DFT results

Tl2PdCl3Br in #38
functional: r2SCAN+SOC
calculated bandgap: 1.03 eV

Sn2Si3C4Ge in #160, at 6 GPa
functional: OFR2
calculated bandgap: 0.00 eV

C in #227, +2.4% uniaxial strain along [111]
functional: PBEsol+D3(BJ)
calculated bandgap: 4.03 eV
experiment: unstrained C (diamond, Fd-3m): band gap = 5.5 eV (298 K)

Mo6GeSi2 in P-62m
functional: HSE06
calculated bandgap: 0.00 eV

SrMgTe2 in #166
functional: r2SCAN0
calculated bandgap: 3.38 eV

ST12 Ge
functional: GFN1-xTB (tight binding)
calculated bandgap: 0.53 eV

Cd5S3Te2 in #160
functional: HSE06
calculated bandgap: 0.69 eV
experiment: CdS0.6Te0.4 (alloy): optical gap = 1.54 eV (film, direct allowed transition, Tauc plot)

Y2Cu2Zn in Immm
functional: HSE06
calculated bandgap: 0.00 eV

InGa3Sb4 in #156
functional: rSCAN
calculated bandgap: 0.00 eV
experiment: Ga0.75In0.25Sb (alloy, F-43m): band gap = 0.5 eV (polycrystal, 300 K, electrical and optical)

InGa3AsBi3 in #38
functional: GAM
calculated bandgap: 0.00 eV

Ta2O5 in Cmmm
functional: HSE06
calculated bandgap: 3.57 eV
experiment: Ta2O5 (phase not stated): band gap = 4.0 eV (approximate)

MgZn3S4 in #215, -4.5% biaxial strain in the (001) plane
functional: HSE06
calculated bandgap: 3.60 eV
experiment: Zn0.75Mg0.25S (alloy, P63mc): band gap = 3.95 eV (film, 300 K, optical transmission)

Sr2TiO4 in #55
functional: HSE06
calculated bandgap: 4.27 eV
experiment: Sr2TiO4 (I4/mmm): band gap = 3.25 eV (powder, photoelectrochemical photocurrent spectrum)

TiNb5In2 in #139
functional: HSE06
calculated bandgap: 0.00 eV

Ca2SnTe3 in #71, +2% uniaxial strain along [010]
functional: WC
calculated bandgap: 1.13 eV

LaAg4 in I4/mmm
functional: mBEEF
calculated bandgap: 0.00 eV

Ga3Al5As4P4 in #160
functional: PBE0
calculated bandgap: 2.39 eV

ZrAg2 in #139
functional: rVV10
calculated bandgap: 0.00 eV

WPt2Cu in P4/mmm, +1.5% biaxial strain in the (100) plane
functional: WC
calculated bandgap: 0.00 eV

Ba2SrMn2O8 in R-3m, -1.5% biaxial strain in the (0001) plane
functional: r2SCAN+rVV10
calculated bandgap: 1.70 eV

BaSeI in C2/m
functional: evGW@r2SCAN
calculated bandgap: 2.90 eV

MgZn2S3 in P3m1, +1% biaxial strain in the (0001) plane, other dimensions held
functional: DD-r2SCANH
calculated bandgap: 4.07 eV

SrGaPO in #156
functional: PBEsol+D3
calculated bandgap: 1.79 eV

Al3GaSb4 in #215
functional: r2SCAN+rVV10
calculated bandgap: 0.77 eV

ScGa in #11
functional: LDA
calculated bandgap: 0.00 eV

ScAlN2 in #141, -1.5% biaxial strain in the (110) plane
functional: HSE06
calculated bandgap: 1.99 eV

VPd3 in #221, +0.75% uniaxial strain along [111]
functional: HSE06
remark: not the ground state
calculated bandgap: 0.00 eV

Na3Bi2SbTe6 in C2/m
functional: HSE06
calculated bandgap: 1.36 eV

K4SiCN4 in #12
functional: r2SCAN+SOC
calculated bandgap: 1.59 eV

InAlBP3 in #8, on the lattice of InAlBAs3
functional: HSE06
calculated bandgap: 1.39 eV

hexagonal WC in P-6m2, +3% biaxial strain in the (11-20) plane
functional: HSE06
calculated bandgap: 0.00 eV
experiment: unstrained WC (P-6m2): band gap = 0 eV (a metal, no gap)

Ca2PI in #166
functional: HSEsol
calculated bandgap: 2.26 eV